Simulation summary

With HSE06+D3, we obtain for C6H12 (P21/c) (at 1 GPa) a lattice parameter a of 5.122 Å, a b of 10.75 Å, a length of lattice vector c of 9.908 Å, a crystal density of 1.111 g/cc, an average nearest-neighbor distance of 1.091 Å and a minimum distance from C to its nearest neighbors of 1.089 Å. Measurements on C6H12 (P21/c) find a = 5.393 Å (single crystal, 110 K, single-crystal X-ray diffraction, on the paper's own axes).
With PBEsol, we obtain for uranium digermanide (UGe2) (Cmmm, #65) a lattice parameter a of 4.040 Å, a b of 13.62 Å, a length of lattice vector c of 4.177 Å, a crystal density of 11.07 g/cc and an average nearest-neighbor distance of 2.855 Å. Experiment gives UGe2 (Cmmm) a = 3.997, b = 15.039, c = 4.087 Å (on the paper's own axes).
Calculations on MgYPd4SnPb (C2/m, #12) (under 10 GPa) with r2SCAN yield a lattice parameter a of 15.31 Å, a b of 4.581 Å, a length of lattice vector c of 7.978 Å, a crystal density of 10.42 g/cc, an average nearest-neighbor distance of 2.721 Å and a minimum distance from Pd to its nearest neighbors of 2.611 Å.
With PBEsol, we obtain for AuAg2Te2 (C2/m) (-1.2% biaxial strain in the (010) plane) a lattice parameter a of 11.53 Å, a b of 5.016 Å, a length of lattice vector c of 9.078 Å, a crystal density of 9.705 g/cc, an average nearest-neighbor distance of 2.743 Å and a minimum distance from Au to its nearest neighbors of 2.692 Å.
With HSE06, we obtain for ScHfNO2 (I2_12_12_1, #24) (ε_biax = +1% in the (001) plane) a lattice parameter a of 5.413 Å, a b of 5.727 Å, a length of lattice vector c of 7.925 Å, a crystal density of 7.285 g/cc, an average nearest-neighbor distance of 2.078 Å and a minimum distance from Hf to its nearest neighbors of 2.046 Å.
Calculations on C28H20N2O4 (C2/c, #15) (under 1.5 GPa) with r²SCAN+D3(BJ) yield a lattice parameter a of 22.89 Å, a length of lattice vector c of 16.55 Å, a crystal density of 1.605 g/cc, an average nearest-neighbor distance of 1.157 Å, a minimum distance from N to its nearest neighbors of 1.378 Å and a longest N–neighbour distance in the first coordination sphere of 1.444 Å. Experimentally, C28H20N2O4 (C2/c) has a = 23.385, b = 5.364, c = 17.487 Å (single crystal, 123 K, single-crystal X-ray diffraction, on the paper's own axes).
With r²SCAN+rVV10, we obtain for Nb2MoSe4Te2 (P3m1, #156) (-1.5% uniaxial strain parallel to [1-100]) a lattice parameter a of 3.453 Å, a length of lattice vector c of 20.67 Å, a crystal density of 6.570 g/cc, an average nearest-neighbor distance of 2.632 Å, a minimum distance from Mo to its nearest neighbors of 2.704 Å and a longest Mo–neighbour distance in the first coordination sphere of 2.717 Å.
With PBEsol, we obtain for CaAg2PbSSe3 (P1) (at 2 GPa) a lattice parameter a of 5.820 Å, a b of 6.134 Å, a length of lattice vector c of 6.137 Å, a crystal density of 6.542 g/cc, an average nearest-neighbor distance of 2.567 Å and a minimum distance from Se to its nearest neighbors of 2.528 Å.